We ran r2SCAN meta-GGA on NpSn3 [Pm-3m] and found that its E_f is -0.34 eV atom⁻¹.
We ran PBEsol rigid separation on WC on 3 nm HfO2 and 0.5 nm SiO2, cap plane with 2 Y, contact plane with 2 Ta and found that its interfacial work of separation is 5.48 J/m^2.
When Li3LuI6 [C2] is calculated with HSE06 hybrid DFT, the computed direct gap E_g^dir is 4.40 eV.
In the lab, LaGeBO5 (P31) shows a volume of 12.23 Å³/atom (diffraction). When stillwellite-type LBGO [P31] is calculated with r2SCAN meta-GGA, the V/N is 12.2 Å³ per atom.
We ran r2SCAN meta-GGA on the lead(IV) fluoride (001) surface [I4/mmm] and found that its E_surf is 0.12 J/m^2.
When a crystal of SnSe grown at anion share 1 and a temperature of 500 °C, with sodium doping of 10^19.5 per cm³ is calculated with HSE (33% exact exchange), the acceptor ionization energy is 0.00300 eV.
When CoPt4CuAl2 [Amm2] (species: O2) is calculated with r2SCAN meta-GGA, the energy release (−ΔE) on reactive uptake of O2 is 8.42 eV per molecule and the O2 uptake by weight in the first reaction step is 0.7 %.
We ran r2SCAN meta-GGA on γ-calcium orthosilicate [Pnma] and found that its net magnetization is 0.00 μB/atom.
When the (110) surface of SrPtP [P213] is calculated with RPBE, the non-dissociative N2 adsorption energy with the RPBE functional is -0.14 eV.
When NbCuGa2 [P4/mmm] is calculated with DFT (PBE), the net magnetization is 0.00 μB/atom.
We ran r²SCAN+rVV10 on the (130) surface of CrB-type VB [Cmcm] and found that its E_surf is 4.39 J/m^2.
We ran r²SCAN+rVV10 on W2TcSn [Fm-3m] and found that its V/N is 16.4 Å³ per atom.
When Zr2SiP3 [P-4m2] is calculated with DFT-LDA, the calculated density is 5.23 g/cm3 and the electronic density of states at the Fermi level N(E_F) is 0.24 per eV per atom.
When a neutral vacancy on the silver sublattice (V_{Ag}) in AgTaS3 [Cmcm] is calculated with r2SCAN meta-GGA, the net moment change per monovacancy (ΔM_vac) is 0.00 μ_B.
When Ba2PtBi [Fm-3m] is calculated with r2SCAN meta-GGA, the E_f is -0.74 eV atom⁻¹.
We ran VASP (PBEsol) on CuGaSe2 with a CuGaS2 content of 27% and phosphorus doping of 10^18 cm⁻³, for a growth temperature of 950 °C, an anion share of 0.5 and a copper share of 0.9 and found that its supersaturation Δμ is -0.162 eV.
When Na3LuCl6 [P21/c] is calculated with r²SCAN+rVV10, the calculated density is 3.19 g/cm3, the energy above the convex hull of competing phases is -6 meV/atom and the energy of cohesion is 3.93 eV atom⁻¹.
We ran r2SCAN meta-GGA on magnesium phosphate hydroxide [Pnma] and found that its E_f is -2.59 eV atom⁻¹.
When Rb2ScInO4 [Pm] is calculated with HSE06 hybrid DFT, the computed direct gap E_g^dir is 4.57 eV.
When In4PAs3 on InAs at −1% strain, anion first is calculated with our DFT code (r²SCAN) (remark: positive if it keeps its carrier in the second material), the valence band discontinuity is 0.0986 eV and the conduction band edge offset is 0.134 eV.
We ran r2SCAN meta-GGA on Ir5Ga4Sn [I4mm] and found that its E_f is -0.35 eV atom⁻¹.
We ran r²SCAN+rVV10 on Hf2Sb3Te [P4/nmm] and found that its computed energy band gap is 0.00 eV.
When the ReO3Br (010) surface [Pmn21] is calculated with band alignment in G0W0 (on r²SCAN's bands), the quasiparticle ionisation energy (IE) from G_0W_0 is 8.86 eV and the one-shot GW electron affinity at the most stable facet is 5.77 eV.
When WO3 (P4/nmm) is measured, the volume is 13.83 Å³/atom (diffraction). We ran r2SCAN meta-GGA on tetragonal tungstia [P4/nmm] (spin-paired calculation) and found that its V/N is 13.9 Å³ per atom.
We ran HSE (25% exact exchange in Si, 33% in Ge) defect energies in mass action on germanium containing 10^20.35 gallium atoms per cm³, grown in a 10^−1 bar hydrogen atmosphere at 400 °C and then heat-treated at 300 °C (remark: in holes, at the solubility limit) and found that its doping limit in cm⁻³ (log10) is 20.21.
When CsBa3Si4 [P21/m] is calculated with DFT (PBE), the net magnetization is 0.00 μB/atom.
When a crystal of ZnSe grown at anion share 1 and a temperature of 500 °C, with lithium doping of 10^15.9 per cm³ is calculated with our DFT code (r²SCAN), the log10 hole carrier concentration (cm-3) is 16.10, the acceptor ionization energy is 0.0820 eV and the supersaturation Δμ is -0.955 eV.
When Li11Ir7Pt4Ga22 [C2/m] is calculated with r2SCAN meta-GGA, the V/N is 13.9 Å³ per atom.
When SrCu3Zn2 [P6/mmm] is calculated with r2SCAN meta-GGA, the E_f is -0.15 eV atom⁻¹.
When LuCdO(BO3) [Pnma] is calculated with r2SCAN meta-GGA, the calculated density is 7.03 g/cm3, the energy above the convex hull of competing phases is 20 meV/atom and the energy of cohesion is 6.00 eV atom⁻¹.
We ran r2SCAN meta-GGA on LaCuSi [I41md] and found that its E_f is -0.65 eV atom⁻¹.
We ran r2SCAN meta-GGA on the LiAl2PN4 (110) surface [I-42m] and found that its E_surf is 2.39 J/m^2.